| formula | symmetry | system | measured | method | remark | result |
|---|---|---|---|---|---|---|
| copper(I) cyanide | P6mm | - | - | r²SCAN+D3(BJ) | doubtful: it relaxed to a cell whose proportions differ from the given one's by over 8% | hole eff. mass (directional harmonic avg.) 2.053 m0; median photon energy of the optical transitions 4.135 eV |
| InGa2Al3As6 | P3m1 | +1.6% uniaxial strain along [11-20] | - | PBEsol | - | hole eff. mass (directional harmonic avg.) 0.183 m0; total energy per atom referenced to zero strain 1.801 meV per atom; σ (uniaxial, tension positive) 1.535 GPa |
| ordered Cd0.5Mg0.5Se0.5Te0.5 | Pmn21 | same cell size and shape as HgMgSeTe | - | WC | - | hole eff. mass (directional harmonic avg.) 0.496 m0 |
| magnesium bismuth oxide (MgBi2O4) | C2/m | under 3 GPa pressure | - | PBEsol | - | hole eff. mass (directional harmonic avg.) 0.851 m0 |
| Sb2WO6 | C2/m | - | - | PBEsol | - | hole eff. mass (directional harmonic avg.) 2.564 m0 |
| lead titanium tin oxide (PbTi2SnO6) | Fm-3m | - | - | mBJ | - | hole eff. mass (directional harmonic avg.) 0.494 m0 |
| C3H3N7O3 | P-1 | +1.6% (100) biaxial strain | - | rVV10 | doubtful | hole eff. mass (directional harmonic avg.) 4.024 m0 |
| ordered Mo0.25W0.75S2 | Imm2 | - | - | rev-vdW-DF2 | - | hole eff. mass (directional harmonic avg.) 0.716 m0 |
| OCl2 | I41/amd | under 1 GPa pressure | - | HSE06+D3 | doubtful | hole eff. mass (directional harmonic avg.) 3.229 m0 |
| C5H5FBrN | P21/m | under 3 GPa pressure | - | r²SCAN+D3(BJ) | - | hole eff. mass (directional harmonic avg.) 1.830 m0 |
| Na2SnBrI3 | I4mm | - | - | r²SCAN | - | hole eff. mass (directional harmonic avg.) 0.142 m0 |
| ordered In0.8Al0.2P0.8As0.2 | R3m | - | - | PBEsol | - | hole eff. mass (directional harmonic avg.) 0.137 m0 |
| sodium zinc bromide (Na2ZnBr4) | Cmmm | - | - | PBEsol | doubtful | hole eff. mass (directional harmonic avg.) 1.139 m0 |
| wolframite-type magnesium tungstate | - | - | - | LDA | doubtful | hole eff. mass (directional harmonic avg.) 3.780 m0 |
| C26H8F4N4S2 | P21/c | at 0.5 GPa | - | rVV10 | doubtful: the gap is so narrow that the bands may be inverted | hole eff. mass (directional harmonic avg.) 3.376 m0 |
| RuO4 | C2/c | at 3 GPa | - | rev-vdW-DF2 | doubtful | hole eff. mass (directional harmonic avg.) 1.909 m0 |
| Ag2CdGeS2Se2 | Fmm2 | - | - | r²SCAN | doubtful | hole eff. mass (directional harmonic avg.) 0.254 m0 |
| Li4TeO5 | I4/m | - | - | r²SCAN | doubtful | hole eff. mass (directional harmonic avg.) 3.625 m0 |
| pyrite platinum pernitride | - | -1.6% (001) biaxial strain | - | TASK | doubtful | hole eff. mass (directional harmonic avg.) 0.246 m0 |
| strontium cobalt niobium oxide (Sr2CoNbO6) | Fm-3m | - | - | r²SCAN | doubtful | hole eff. mass (directional harmonic avg.) 3.090 m0 |
| Sc2Se2Te | Immm | - | - | mBJ | - | hole eff. mass (directional harmonic avg.) 0.288 m0 |
| zirconium trisulfide | P21/m | uniaxially strained by -1.5% along [001] | unstrained ZrS3 (P21/m): hole mass 0.87 m_e (along b, nano-ARPES) | GFN1-xTB (tight binding) | doubtful: it relaxed to a cell whose proportions differ from the given one's by over 8% | hole eff. mass (directional harmonic avg.) 1.401 m0; total energy per atom referenced to zero strain 0.732 meV per atom; σ (uniaxial, tension positive) -0.842 GPa |
| copper manganese oxide (CuMnO2) | P-1 | -2% (001) biaxial strain | unstrained CuMnO2 (triclinic, magnetically ordered, P-1): ordered moment 3.05 μB (powder, for Mn, earlier neutron diffraction) | PBEsol | - | hole eff. mass (directional harmonic avg.) 1.997 m0; largest local magnetic moment (spin contribution) 3.431 Bohr magnetons; total energy per atom referenced to zero strain 5.603 meV per atom; average in-plane normal stress (+ tensile, − compressive) -3.800 GPa |
| C4H9N5 | C2/c | -1.5% equibiaxial strain in (001), other strain components zero | - | r²SCAN | doubtful | hole eff. mass (directional harmonic avg.) 3.516 m0 |
| Au2Ga2S3Te | C2 | - | - | PBEsol+D3(BJ) | - | hole eff. mass (directional harmonic avg.) 0.460 m0 |
| intermetallic LiHfRhSn | F-43m | - | - | PBEsol | doubtful | hole eff. mass (directional harmonic avg.) 0.634 m0 |
| MgCd3SeTe3 | P3m1 | - | - | r²SCAN | - | hole eff. mass (directional harmonic avg.) 0.314 m0; median photon energy of the optical transitions 4.928 eV |
| KSrAs | P4/nmm | on the lattice of KSrSb | - | LAK | - | hole eff. mass (directional harmonic avg.) 1.243 m0; median photon energy of the optical transitions 3.388 eV |
| As4Se2S3 | C2/c | uniaxially strained by -3.6% along [100] | - | PBEsol+D3 | - | hole eff. mass (directional harmonic avg.) 0.354 m0 |
| potassium cyanide | R3m | under 5 GPa pressure | - | TPSS | - | hole eff. mass (directional harmonic avg.) 3.333 m0 |
| NiAs-type MgTe | P63/mmc | +4.5% biaxial strain in the (0001) plane, other dimensions held | - | LDA | - | hole eff. mass (directional harmonic avg.) 0.217 m0; total energy per atom referenced to zero strain 36.98 meV per atom; average in-plane normal stress (+ tensile, − compressive) 4.697 GPa |
| LiH3O2 | C2/m | +1.5% (001) biaxial strain | - | r²SCAN-L | doubtful | hole eff. mass (directional harmonic avg.) 3.626 m0 |